Calculated properties

Q: What does r²SCAN+rVV10 give for O3Os (P21/c, No. 14)?
A: The magnetization M is 0.00 μ_B/atom.

Q: What does r²SCANh give for LaN2OTa (Pna21, No. 33)?
A: The magnetization M is 0.00 μ_B/atom.

Task: estimate the r²SCAN result for AlNbRh2 (P4/mmm, No. 123).
Answer: magnetization M 0.00 μ_B/atom

Q: What does r²SCAN+rVV10 give for Na4CdO3 (I-4m2)?
A: The magnetization M is 0.00 μ_B/atom.

Task: estimate the PBEsol result for Ti2Fe2GaC3 (P63/mmc).
Answer: magnetization M 0.00 μ_B/atom

Q: What does HSEsol give for double perovskite AgBr6Cs2In (Fm-3m, No. 225)?
A: The magnetization M is 0.00 μ_B/atom.

Task: estimate the r²SCAN result for Cu5Ir3 (R-3m, No. 166).
Answer: magnetization M 0.00 μ_B/atom

Q: What does r²SCAN give for PtTi4N3 (R-3m)?
A: The magnetization M is 0.00 μ_B/atom.

Task: estimate the HSE06 result for zircon-type BO4Ta.
Answer: magnetization M 0.00 μ_B/atom

Task: estimate the r²SCAN result for full-Heusler AlCo2Fe.
Answer: magnetization M 1.25 μ_B/atom
Experimentally, it has a saturation moment per atom of 1.175 μB (polycrystal, 10 K, M-H loop).

Task: estimate the r²SCAN result for CaGe4In3 (P3, No. 143).
Answer: magnetization M 0.00 μ_B/atom

Task: estimate the r²SCAN+rVV10 result for Bi2CoRh (P-3m1, No. 164).
Answer: magnetization M 0.42 μ_B/atom

Q: What does r²SCAN give for V4Zn2N (Fd-3m) (remark: the magnetic order is undecided)?
A: The magnetization M is 0.09 μ_B/atom.

Task: estimate the r²SCAN result for Co2La4Sn5 (C2/m, No. 12).
Answer: magnetization M 0.00 μ_B/atom

Q: What does r²SCAN give for CuIrTi6 (I4/mmm, No. 139)?
A: The magnetization M is 0.86 μ_B/atom.

Task: estimate the r²SCAN result for Re2FePt (P-6m2).
Answer: magnetization M 0.00 μ_B/atom

Q: What does r²SCAN give for GaHfN (R-3m, No. 166)?
A: The magnetization M is 0.00 μ_B/atom.

Task: estimate the r²SCAN result for In2O5Ta2 (Immm, No. 71).
Answer: magnetization M 0.00 μ_B/atom

Task: estimate the r²SCAN+rVV10 result for CsGaO2 (I-42d, No. 122).
Answer: magnetization M 0.00 μ_B/atom

Q: What does r²SCAN+rVV10 give for AgCo2InTe6 (P1, No. 1) (remark: the magnetic order is undecided)?
A: The magnetization M is 0.15 μ_B/atom.

Q: What does r²SCAN+rVV10 give for Pd2O(SO4) (I-42d)?
A: The magnetization M is 0.00 μ_B/atom.

Task: estimate the r²SCAN result for PaBC (Cmcm).
Answer: magnetization M 0.00 μ_B/atom

Q: What does r²SCAN+rVV10 give for AgAu4Zn2Al (P4/mmm)?
A: The magnetization M is 0.00 μ_B/atom.

Q: What does r²SCAN+U+rVV10 give for BiCoMn2O6 (P21/c, No. 14) (remark: the magnetic order is undecided)?
A: The magnetization M is 0.00 μ_B/atom.